{"compound": "GaLaRh2Si", "space_group": "P4/nmm", "method": "HSE", "calculated band-gap energy [eV]": 0.00}
{"compound": "In3IrLaMg", "space_group": "Pmma", "method": "r²SCAN", "calculated band-gap energy [eV]": 0.00}
{"compound": "Na3WF7", "space_group": "Cm", "method": "HSE", "calculated band-gap energy [eV]": 3.77}
{"compound": "C16H15N5O", "space_group": "P-1", "method": "HSE", "calculated band-gap energy [eV]": 3.62}
{"compound": "CaIn8Rh4", "space_group": "I4/mmm", "method": "r²SCAN", "calculated band-gap energy [eV]": 0.00}
{"compound": "CsI6SnTb", "space_group": "P312", "method": "r2SCAN+rVV10", "remark": "4f levels left out", "calculated band-gap energy [eV]": 2.97}
{"compound": "O8V3Zn", "space_group": "Cm", "method": "HSE", "calculated band-gap energy [eV]": 1.69}
{"compound": "RbMnUSe3", "space_group": "Cmcm", "method": "HSE", "calculated band-gap energy [eV]": 0.17}
{"compound": "K2PbCd2Te4", "space_group": "C2/m", "method": "HSE", "calculated band-gap energy [eV]": 1.74}
{"compound": "Ni2O24P6V3W", "space_group": "P1", "method": "HSE", "calculated band-gap energy [eV]": 2.16}
{"compound": "BaCl8H2Sn", "space_group": "P-1", "method": "HSE", "calculated band-gap energy [eV]": 3.97}
{"compound": "Al2BaO4", "space_group": "Ama2", "method": "HSE", "calculated band-gap energy [eV]": 5.57, "experiment": "Al2BaO4 (P63): band gap = 5.8 eV (approximate)"}
{"compound": "Cl2Hg3O", "space_group": "P-1", "method": "r2SCAN+rVV10", "calculated band-gap energy [eV]": 2.28}
{"compound": "O13P3W2", "space_group": "P-1", "method": "HSE", "calculated band-gap energy [eV]": 0.86}
{"compound": "Be2CaP2", "space_group": "P-3m1", "method": "HSE", "calculated band-gap energy [eV]": 1.38}
{"compound": "NaAgGa2S4", "space_group": "I-4", "method": "r²SCAN", "calculated band-gap energy [eV]": 2.23}
{"compound": "Ir3Ni", "space_group": "R-3m", "method": "r²SCAN", "calculated band-gap energy [eV]": 0.00}
{"compound": "AmRbTe4", "space_group": "P4/nbm", "method": "HSE", "calculated band-gap energy [eV]": 0.00}
{"compound": "BiSb3Te6", "space_group": "Cm", "method": "HSE", "calculated band-gap energy [eV]": 0.52, "experiment": "BiSb3Te6 (alloy, R-3m): band gap = 0.17 eV (FTIR absorption edge)"}
{"compound": "Mg2NbO6Sc", "space_group": "R3", "method": "HSE", "calculated band-gap energy [eV]": 5.40}
{"compound": "Na2O4RbV", "space_group": "I-42m", "method": "HSE", "calculated band-gap energy [eV]": 5.49}
{"compound": "GdMoN3", "space_group": "C2/c", "method": "HSE", "calculated band-gap energy [eV]": 2.94}
{"compound": "AlMgNpO6", "space_group": "P-31c", "method": "HSE", "calculated band-gap energy [eV]": 2.64}
{"compound": "HK2PZn", "space_group": "P21/m", "method": "HSE", "calculated band-gap energy [eV]": 2.67}